Q: What does r2SCAN+rVV10 give for Ba2FeO2F2 (I4/mmm, No. 139)?
A: The net moment is 0.56 μB/atom.

Q: What does r2SCAN give for CdSiP2 chalcopyrite (+3.6% uniaxial strain along [110])?
A: The lowest optical phonon at the zone centre (negative if imaginary) is 68.51 cm⁻¹, the mean electronic relative permittivity is 9.698 and the long-wavelength refractive index (mean over directions) is 3.114.
In experiments on unstrained CdSiP2 (I-42d), the refractive index is 3.11 (at 1064 nm, along c, quoted index for the pump beam).

Task: estimate the LDA result for B33 NiTi (Cmcm) (-1.5% biaxial strain in the (001) plane).
Answer: density of states within about 0.2 eV of the Fermi level 0.753 states/eV per atom and mean Fermi velocity 2.064 10⁵ m/s

Task: estimate the PBEsol result for Ga2Ge2O7 (C2/m, No. 12).
Answer: mean electron mass 0.26 m_e

Task: estimate the optB88-vdW result for ordered Mg2CuSn0.5Ge0.5 (P-6m2, No. 187).
Answer: density of states within about 0.2 eV of the Fermi level 0.351 states/eV per atom

Task: estimate the MACE-MPA-0 (machine-learned potential) result for MnCoSi4 (P4/mmm, No. 123).
Answer: elastic constant C44 103.8 GPa, Poisson's ratio (Hill average) 0.275, longitudinal speed of sound in a polycrystal 7.677 km/s, transverse speed of sound in a polycrystal 4.279 km/s and elastic Debye temperature 606.9 K

Task: estimate the PBEsol result for PbSi7C8 (P-4m2, No. 115).
Answer: shear modulus (Hill average) 155.7 GPa, Young's modulus (Hill average) 371.9 GPa, elastic constant C11 455.3 GPa, elastic constant C12 28.66 GPa and elastic constant C13 129.2 GPa

Task: estimate the TASK result for Li3Lu2ScPt3Ge3 (Imm2, No. 44).
Answer: calculated smallest direct gap 1.098 eV

Q: What does HSE06 give for LiCd2GaO4 (I-42m, No. 121)?
A: The energy of formation is -1.52 eV/atom.

Q: What does SevenNet-l3i5 (machine-learned potential) give for Cd4Al (Immm, No. 71) (remark: doubtful: it relaxed to a cell whose proportions differ from the given one's by over 8%)?
A: The lowest optical phonon at the zone centre (negative if imaginary) is 37.85 cm⁻¹.

Q: What does HSE06 give for MnAlGe (Pnma, No. 62)?
A: The energy of formation is 0.33 eV/atom.

Task: estimate the MS-PBEl result for SrCuSbF (P4/nmm, No. 129).
Answer: density of states within about 0.2 eV of the Fermi level 0.220 states/eV per atom

Task: estimate the LAK result for PbAlBHfSe6 (R3, No. 146).
Answer: energy of formation -0.71 eV/atom

Task: estimate the PBEsol result for Sc2AuAg3 (P4mm, No. 99).
Answer: bulk modulus 112 GPa

Q: What does PET-OMAD-S (machine-learned potential) give for rock-salt SrSe (Fm-3m, No. 225)?
A: The Poisson's ratio (Hill average) is 0.229, the longitudinal speed of sound in a polycrystal is 4.046 km/s, the transverse speed of sound in a polycrystal is 2.398 km/s and the elastic Debye temperature is 255.2 K.

Task: estimate the HSE06 result for In3Ga2P3Bi2 (R3m, No. 160).
Answer: energy of formation -0.13 eV/atom

Q: What does LDA give for Ga6AlAsSb6 (Imm2)?
A: The calculated band gap is 0.00 eV.

Q: What does CHGNet 0.3.0 (machine-learned potential) give for CaYIrRh3 (R3m, No. 160) (+3.6% shear strain between [0001] and [1-100])?
A: The energy relative to the unstrained cell is 2.900 meV/atom and the shear stress is 1.423 GPa.

Task: estimate the r2SCAN result for ZnHfN2 (R-3m, No. 166).
Answer: hole mass (harmonic mean over directions) 0.594 m_e

Q: What does HSE06 give for Ir2RhAg (Pmm2, No. 25)?
A: The calculated band gap is 0.00 eV.

Task: estimate the PBEsol result for Mn2CdGe (I4mm).
Answer: lowest optical phonon at the zone centre (negative if imaginary) 74.12 cm⁻¹

Task: estimate the PBEsol result for MoIrNiZn (I-4m2).
Answer: density of states within about 0.2 eV of the Fermi level 0.772 states/eV per atom, mean Fermi velocity 2.633 10⁵ m/s, shear modulus (Hill average) 75.67 GPa, Young's modulus (Hill average) 206.5 GPa, elastic constant C11 291.4 GPa and elastic constant C12 230.9 GPa

Task: estimate the r2SCAN result for MgRhPdZn (F-43m, No. 216).
Answer: density of states within about 0.2 eV of the Fermi level 0.294 states/eV per atom and mean Fermi velocity 6.938 10⁵ m/s

Q: What does PET-OMAD-S (machine-learned potential) give for CdZn5STe4Se (Cm, No. 8)?
A: The volume is 26.4 Å³/atom.